AuF4 (Fdd2) was studied in HSE06+D3, where its ΔEf equals -0.7 eV/atom.
FePt (Imma) was studied in r2SCAN meta-GGA, where its ΔEf equals -0.3 eV/atom. When FePt (P4/mmm) is measured, the formation enthalpy is -46 kJ/mol (high-temperature direct synthesis calorimetry).
Pd3InSi4 (P2_1/m) was studied in r2SCAN meta-GGA, where its ΔEf equals -0.3 eV/atom.
Within r2SCAN+rVV10, Mo4Te3 (Cccm) is found to have a ΔEf of 0.0 eV/atom.
TaFe2Rh (Fm-3m) was studied in r2SCAN meta-GGA, where its ΔEf equals -0.1 eV/atom.
Within HSEsol, CsGe (I4_1/acd) is found to have a ΔEf of -0.2 eV/atom.
Rh3Si5 (C2/m) (no spin) was studied in r2SCAN meta-GGA, where its ΔEf equals -0.5 eV/atom.
LiY2TaS6 (P2_1/c) (no spin) was studied in r2SCAN+rVV10, where its ΔEf equals -1.8 eV/atom.
Within r2SCAN+rVV10, Bi2WO7 (P2) is found to have a ΔEf of -1.7 eV/atom.
Fe3Pd4Al8 (Pm-3m) was studied in r2SCAN meta-GGA, where its ΔEf equals -0.6 eV/atom.
Within r2SCAN+rVV10, Zr6CO8Se2 (P-3m1) is found to have a ΔEf of -3.0 eV/atom.
Within r2SCAN+rVV10, KNa3Cr4Te8 (R-3m) is found to have a ΔEf of -0.7 eV/atom.
ZnGeSb2 (P2_1/m) was studied in r2SCAN+rVV10, where its ΔEf equals 0.0 eV/atom.
Within r2SCAN meta-GGA, MnN2 (P-4m2) is found to have a ΔEf of 0.6 eV/atom.
Within GGA-PBEsol, MgV2S3 (R-3c) is found to have a ΔEf of -1.0 eV/atom.
Within r2SCAN+rVV10, ErZrSbO5 (C2/m) is found to have a ΔEf of -3.1 eV/atom.
Within r2SCAN+U, SrCa2Cr2O7 (Cmcm) is found to have a ΔEf of -2.8 eV/atom.
Within r2SCAN meta-GGA, CaPtOF2 (Pmm2) is found to have a ΔEf of -2.7 eV/atom.
Cu8MnTa10F60 (P-1) was studied in r2SCAN+U, where its ΔEf equals -3.0 eV/atom.
Within r2SCAN+rVV10, WRhP (Pnma) (no spin) is found to have a ΔEf of -0.4 eV/atom.
FeSnSe3 (P-1) was studied in r2SCAN+rVV10, where its ΔEf equals -0.3 eV/atom.
Within r2SCAN meta-GGA, BaY2TiO6 (C2/m) is found to have a ΔEf of -3.5 eV/atom.
Within HSE06 hybrid DFT, tetragonal tungsten bronze K2TbNb5O15 is found to have a ΔEf of -2.8 eV/atom.
Within r2SCAN meta-GGA, FeCo4Pt2Ga (Amm2) is found to have a ΔEf of -0.2 eV/atom.
BePdF6 (P2_1/c) was studied in r2SCAN meta-GGA, where its ΔEf equals -2.1 eV/atom.
Within r2SCAN meta-GGA, BaSn2AsN (Pc) is found to have a ΔEf of -0.4 eV/atom.
MnRh3Sb4 (Pm) was studied in r2SCAN+rVV10, where its ΔEf equals -0.4 eV/atom.
TiO(NO3)2 (C2/m) was studied in r2SCAN+rVV10, where its ΔEf equals -1.2 eV/atom.
Within r2SCAN meta-GGA, K2Ba2GaGe2 (P-3m1) is found to have a ΔEf of -0.4 eV/atom.
Within r2SCAN+rVV10, As2TeS2 (R-3m) is found to have a ΔEf of 0.0 eV/atom.
Within r2SCAN+rVV10, Ni2HfZrS6 (R3) is found to have a ΔEf of -1.2 eV/atom.
Within r2SCAN+rVV10, InSbO3 (Pnma) is found to have a ΔEf of -1.6 eV/atom.